[DFT-PBE] Ge5Sn (space group P-62m) (remark: without LO-TO splitting): maximum zone-center phonon frequency (no LO-TO splitting) = 272 cm^-1
[DFT-PBEsol] ZrWC2 (space group P-6m2), biaxial ε_∥ = +1%, (0001) plane: lowest q = 0 optical phonon frequency ν_opt (minus sign if imaginary) = 134.8 cm^-1
[SevenNet-0 (machine-learned potential)] Ge6Si5C (space group P3m1): bulk modulus K = 71 GPa
[SevenNet-l3i5 (machine-learned potential)] Ag2PdSn (space group Pm): bulk modulus K = 95 GPa
[DFT-PBE] zirconium nitride (ZrN) (space group Fm-3m), lattice parameters set to NbN values: calculated band-gap energy = 0.00 eV [measured: unstrained ZrN (Fm-3m): band gap 0 eV (a metal, no gap)]
[DFT-PBEsol] alpha-TiO (space group C2/m): lattice constant a = 9.217 Å, lattice parameter b = 4.126 Å, c = 5.765 Å, density = 5.068 g/cm³, mean NN distance = 2.021 Å, interaxial angle β in the conventional cell = 107.4 deg [measured: a = 5.862, b = 4.143, c = 9.342 Å (monoclinic vacancy-ordered Ti5O5, A12/m1 setting, X-ray powder diffraction, on the paper's own axes), density 4.93 g/cm³ (α, monoclinic, theoretical density)]
[rigid-ion Morse (force field)] Ba3Ti2O7 (space group Fmm2), biaxial ε_∥ = -1%, (001) plane (remark: doubtful): strain energy per atom = 2.638 meV per atom, half-trace of the in-plane stress tensor (compression negative) = -2.986 GPa
[DFT-PBEsol] GeHf3O8 (space group C2), [001], [010] shear strain component = +2.25%: m_e* = 0.71 mₑ
[DFT-PBE] zirconium titanate (ZrTiO4) (space group Cmmm), [100], [010] shear strain component = +1.5%: calculated minimum direct band gap = 2.299 eV [measured: unstrained ZrTiO4 (alloy, Pbcn): band gap 3.65 eV (diffuse reflectance at room temperature)]
[MACE-MPA-0+D3(BJ) (machine-learned potential)] ZrTiI8 (space group C2): volume = 38.5 A^3/atom
[HSE06@PBE] In2TeSe, ultrathin sheet, biaxially strained in plane by -2%: calculated band-gap energy = 1.69 eV
[DFT-PBEsol] Pb2AsNbO6 (space group Pmm2): volume = 14.4 A^3/atom